DFT results

## Cu2TeBr6 (R-3), uniaxial strain ∥ [1-100]: +1.2%
HSE06+D3 results
calculated minimum direct energy gap: 2.574 eV
strain energy per atom: 0.394 meV/atom

## ThTeF2 (Pmmn), -2.4% uniaxial strain along [001]
r²SCAN results
mean atomic volume: 19.3 Å3/atom

## ScAgCuSi (F-43m)
HSEsol results
remark: without LO-TO splitting
top zone-centre optical mode: 258 cm-1

## ordered MgS0.5Te0.5 (P3m1)
HSE results
calculated minimum direct energy gap: 2.372 eV

## Sr2Cu2PAs (P-6m2)
r²SCAN results
mass density: 5.252 g cm⁻³
mean nearest-neighbour distance: 2.675 Å
a: 4.178 Å
cell parameter along the c axis: 8.538 Å
average of the 3 shortest interatomic distances from the Cu site: 2.412 Å

## LiSeAsS (Pm)
GGA-PBEsol results
Debye temperature from elastic wave velocities: 289.7 K

## AlB2 (P6/mmm), +0.5% uniaxial strain along [0001]
HISS results
mean atomic volume: 8.4 Å3/atom

## TiNb2Si2C5 (P3m1)
SevenNet-0 (machine-learned potential) results
remark: without LO-TO splitting
top zone-centre optical mode: 808 cm-1

## Ba2HgCu (R3m)
HISS results
density of states within about 0.2 eV of the Fermi energy: 0.822 states/eV per atom
average Fermi velocity: 3.848 10⁵ m/s

## Sc2ZrNbGe2 (P-4m2)
GGA-PBEsol results
density of states within about 0.2 eV of the Fermi energy: 0.860 states/eV per atom

## K3TaO8 (I-42m)
DFT-LDA results
mean atomic volume: 13.7 Å3/atom

## KNa2VO4 (I-42m)
r²SCAN results
me*: 2.38 m_e

## Hf4AuGeC2 (P-6m2)
r²SCAN results
a: 3.293 Å
cell parameter along the c axis: 13.72 Å
mass density: 12.98 g cm⁻³
mean nearest-neighbour distance: 2.430 Å

## Sc2In2GaN5 (R3m)
GGA-PBEsol results
remark: without LO-TO splitting
top zone-centre optical mode: 620 cm-1

## Cu2CdSnSTe3 (Cm)
HSE results
mean atomic volume: 28.0 Å3/atom

## CdZnSSe (Pm)
PET-OMAD-S (machine-learned potential) results
mean atomic volume: 23.4 Å3/atom

## MnCo7 (Fm-3m)
WC results
density of states within about 0.2 eV of the Fermi energy: 1.426 states/eV per atom
electron spin polarization in an energy window around EF: -32.14 %
largest single-site spin moment (m_max): 2.479 Bohr magnetons

## Sc2V2O7 (C2/m)
LAK results
remark: doubtful: it includes the strain energy of another functional's geometry
E_form: -3.28 eV/atom

## BaCaOS (P63mc)
BEEF-vdW results
lowest zone-center optical phonon frequency (negative if imaginary): 48.91 cm-1

## Tl2ZrCl4IBr (Cm)
vdW-DF3-opt1 results
mean atomic volume: 29.7 Å3/atom

## YZr2Al (P4/mmm)
HSE12 results
density of states within about 0.2 eV of the Fermi energy: 0.681 states/eV per atom
Voigt–Reuss–Hill shear modulus: 45.75 GPa
VRH-averaged elastic modulus E: 115.3 GPa
single-crystal elastic constant C11: 134.5 GPa
single-crystal elastic constant C12: 67.68 GPa
single-crystal elastic constant C13: 52.58 GPa

## ilmenite-type magnesium metagermanate (R-3)
GGA-PBEsol results
mean atomic volume: 9.8 Å3/atom
experiment: volume = 9.67 Å³/atom (diffraction)

## BaAl2Se2Te2 (Cccm), +2% uniaxial strain along [100]
HSE results
calculated energy band gap: 2.87 eV

## AgSnGaF6 (P312), -3% biaxial (11-20) strain at constant perpendicular cell length
HSE results
calculated minimum direct energy gap: 4.505 eV